Q: What does MACE-MPA-0 (machine-learned potential) give for LiSiNO (#59) (remark: without LO-TO splitting)?
A: The highest optical phonon frequency at Γ is 824 cm^-1.

Q: What does LDA give for Sc<sub>2</sub>MnCuIn<sub>4</sub> (#38)?
A: The average DOS within approximately ±0.2 eV of the Fermi level is 0.719 states/eV per atom, the spin polarization near the Fermi level is -46.53 % and the largest atomic spin magnetic moment is 2.802 μ_B.

Task: estimate the r2SCAN+D3(BJ) result for ordered TiVS<sub>0.5</sub>Se<sub>3.5</sub> (#156) (remark: doubtful: the average over energy may be far from the value at the Fermi level itself, and can even change the other way).
Answer: average DOS within approximately ±0.4 eV of the Fermi level 0.307 states/eV per atom

Q: What does r2SCAN+D3(BJ) give for CSe<sub>2</sub> (#62)?
A: The average volume per atom is 29 Å³ per atom.

Task: estimate the PBEsol result for Cd5S3Te2 (Imm2) (+0.75% biaxial strain in the (010) plane) (remark: doubtful: the gap is so narrow that the bands may be inverted).
Answer: conduction-band effective mass 0.06 m_0

Task: estimate the N12 result for C<sub>7</sub>H<sub>8</sub>Se (#4).
Answer: direction-averaged hole mass m<sub>h</sub> (harmonic mean) 3.366 m_0

Task: estimate the r2SCAN result for FeNiAl<sub>2</sub> (#123).
Answer: formation energy -0.4 eV/atom
Experimentally, AlFe0.5Ni0.5 (alloy, Pm-3m) has a formation enthalpy of -89 kJ/mol (high-temperature direct synthesis calorimetry).

Q: What does LAK give for LiCdInTe<sub>2</sub>Se (#1) (P1 ordered phase, 56% dissimilar pairs) (remark: doubtful: it includes the strain energy of another functional's geometry)?
A: The total-energy difference E − E(ordered Cm) is 12.70 meV/atom.

Task: estimate the r2SCAN result for Cu<sub>5</sub>Co<sub>2</sub>Ni<sub>5</sub> (#12).
Answer: average volume per atom 11 Å³ per atom

Q: What does TPSS give for Y<sub>2</sub>CoNi<sub>4</sub>Si<sub>3</sub> (#115)?
A: The computed electronic band gap is 0.0 eV.

Q: What does r2SCAN+D3(BJ) give for W3TaSe8 (P-6m2)?
A: The average volume per atom is 21 Å³ per atom.

Task: estimate the PET-OMat-S (machine-learned potential) result for RbGeCl<sub>3</sub> (#148).
Answer: stiffness matrix element C44 2.66 GPa and Poisson's ratio (Hill) 0.358

Q: What does MACE-MPA-0 (machine-learned potential) give for Ag3Cd2PO6 (C2/m)?
A: The formation energy is -1.1 eV/atom.

Q: What does r2SCAN give for TaTiCo<sub>10</sub> (#47) (remark: doubtful)?
A: The formation energy is -0.1 eV/atom.

Task: estimate the PBEsol result for HfNi<sub>2</sub>Si<sub>2</sub> (#139) (uniaxial [100] strain of +1.5%).
Answer: average DOS within approximately ±0.2 eV of the Fermi level 0.506 states/eV per atom, strain energy per atom 1.550 meV/atom and uniaxial stress (+ tensile, − compressive) 2.655 GPa

Q: What does BEEF-vdW give for LaLuAu2O6 (R32)?
A: The formation energy is -1.6 eV/atom.